DFT results

formula, symmetry, system, expt., method, remark, result
TaCu2, Immm, -, -, PBEsol, -, formation enthalpy 0.14 eV atom⁻¹
Ti6C3N, No. 5, using the Zr6C3N cell parameters, -, HSE06, -, computed E_gap 0.00 eV
ordered InP0.6Sb0.4, No. 44, -, -, r2SCAN, -, formation enthalpy -0.28 eV atom⁻¹
Ruddlesden–Popper Ti3Sr4O10, -, -, "Ti3Sr4O10 (I4/mmm): band gap 3.39 eV (film, 49.3 nm, in the basal plane, ellipsometry and reflectivity)", mTASK, -, computed E_gap 2.95 eV
LiO, No. 225, -, -, PBEsol+D3(BJ), -, electronic density of states near the Fermi level (within about 0.2 eV) 1.217 states/eV per atom; mean Fermi velocity ⟨v_F⟩ 2.571 10⁵ m/s
Fe3CuSi4, R3, -, -, rMS-RPBEl, -, electronic density of states near the Fermi level (within about 0.2 eV) 0.606 states/eV per atom; electron spin polarization in an energy window around E_F -68.78 %; largest single-site spin moment (m_max) 0.449 μ_B
PbHgF6, No. 148, -, -, LDA, doubtful: it includes the strain energy of another functional's geometry, formation enthalpy -1.93 eV atom⁻¹
La3Zr3Pd8, R3, on the lattice of La3Y3Pd8, -, TASK, -, electronic density of states near the Fermi level (within about 0.4 eV) 0.591 states/eV per atom